DFT results

Within r2SCAN+rVV10, C₂₂H₂₄Te₄ (P1̄, #2) is found to have a computed smallest direct gap of 1.064 eV.

Within HSE, Cu2HgSiS4 (I-42m) is found to have a computed band gap of 1.67 eV.

Ru₂CoNi₄ (Imm2, #44) was studied in GGA-PBEsol, where its formation energy equals 0.11 eV per atom.

C₁₀H₁₄O₄Pt (P1̄, #2) (under 2 GPa pressure) was studied in rVV10, where its volume equals 8.3 Å³ per atom. In the lab, C10H14O4Pt (P-1) at ambient pressure shows a volume of 9.54 Å³/atom (200 K, diffraction).

Within vdW-DF2, AgInSe2 (P42/m) is found to have a hole mass (harmonic mean over directions) of 1.248 m_e.

Within r2SCAN-L, Ge₃Sn (Fm3̄m, #225) (remark: doubtful) is found to have a mean Fermi velocity of 10.39 10⁵ m/s.

CsAcTe₂ (P6₃/mmc, #194) was studied in SCAN+rVV10, where its electron effective mass equals 0.50 electron masses.

Within SG4, LiNbRuSi (F4̄3m, #216) (remark: doubtful: the gap is so narrow that the bands may be inverted) is found to have an electron effective mass of 0.30 electron masses.

Pd₅Ag₂Sb (I4/mmm, #139) was studied in GGA-PBEsol (remark: without LO-TO splitting), where its highest zone-center phonon equals 210 cm⁻¹.

Y₆AgIn₅ (Cmmm, #65) was studied in r²SCAN, where its volume equals 26.2 Å³ per atom.

Within vdW-DF3-opt1, YIrSi₃ (I4mm, #107) is found to have a volume of 17.1 Å³ per atom.

PbGe₃O₈ (C2/m, #12) (uniaxial strain ε = +1.6% along [010]) was studied in GGA-PBEsol, where its energy relative to the unstrained cell equals 2.492 meV/atom and its uniaxial stress, positive in tension equals 4.803 GPa.

Within mBEEF, pyrite-type SiN₂ (uniaxial strain ε = -1.2% along [001]) (remark: doubtful) is found to have a hole mass (harmonic mean over directions) of 0.721 m_e.

Within PET-MAD-S 1.6 (machine-learned potential), Pd5Zn3 (Cmmm) (+3% biaxial strain in the (010) plane, other dimensions held) is found to have an energy relative to the unstrained cell of 22.70 meV/atom and a mean in-plane stress, positive in tension of 7.878 GPa.

Within r²SCAN, Ge₉C (I4̄, #82) is found to have a hole mass (harmonic mean over directions) of 0.090 m_e.

bismuth antimonate (BiSbO₄) (Cmc2₁, #36) was studied in GGA-PBEsol (remark: doubtful), where its hole mass (harmonic mean over directions) equals 1.644 m_e.

La6AgAuO12 (C2/m) (-3% biaxial strain in the (001) plane) was studied in r²SCAN, where its volume equals 15.1 Å³ per atom.

Al₅P₂AsSb₂ (Imm2, #44) (under 3 GPa pressure) was studied in HSE, where its lattice constant a equals 4.038 Å, its lattice constant b equals 4.039 Å, its lattice constant c equals 28.58 Å, its density equals 3.671 g/cm³, its mean distance to the nearest neighbour equals 2.438 Å and its shortest distance from Sb to its first shell of neighbours equals 2.582 Å.

Within mBJ, NaGaTe2 (Cccm) is found to have a computed smallest direct gap of 1.395 eV.

Within BEEF-vdW, Sn₂S₂SeTe (P2₁/m, #11) is found to have a density of states within about 0.4 eV of the Fermi level of 0.185 states/eV per atom.

InSb4Se7 (P-3m1) was studied in vdW-DF2 (remark: doubtful: it includes the strain energy of another functional's geometry), where its formation energy equals -0.17 eV per atom.

HfFeRhAl (F4̄3m, #216) was studied in MACE-MPA-0 (machine-learned potential) (remark: without LO-TO splitting), where its highest zone-center phonon equals 285 cm⁻¹.

oxygen (O) (C2/m, #12) (under 4.5 GPa pressure) was studied in HSE06+D3(BJ), where its computed band gap equals 1.70 eV.

Ag₃TeO₃F₃ (R3, #146) was studied in GW (G0W0 from r2SCAN), where its computed band gap equals 1.78 eV.

Within rev-vdW-DF2, AlIn₂Se₃ (P1, #1) (uniaxial strain ε = +1.2% along [010]) is found to have a volume of 28.3 Å³ per atom.

Co2Ag2CuIr (C2/m) was studied in PET-OMat-S (machine-learned potential), where its formation energy equals 0.33 eV per atom.

Within EAM (force field), Fe3CoPt2Ni2 (Pmmm) is found to have a lowest optical phonon at the zone centre (negative if imaginary) of 89.69 cm⁻¹.

MnZnF₄ (C2/c, #15) was studied in r²SCAN, where its formation energy equals -2.69 eV per atom.

Within GGA-PBEsol, zinc sulphide (ZnS) (P6₃mc, #186) (under 7.5 GPa pressure) is found to have a computed band gap of 2.44 eV. Measurements on ZnS (sphalerite, F-43m) at ambient pressure find a band gap of 3.7 eV (0 K).

Ba₄PtNi (C2/m, #12) was studied in BEEF-vdW, where its density of states within about 0.2 eV of the Fermi level equals 0.522 states/eV per atom.

Within r²SCAN, Cu₄IrNiAl₆ (P4mm, #99) is found to have a formation energy of -0.43 eV per atom.

Within GGA-PBEsol, SnPb8Si3 (P3m1) is found to have a volume of 31.3 Å³ per atom.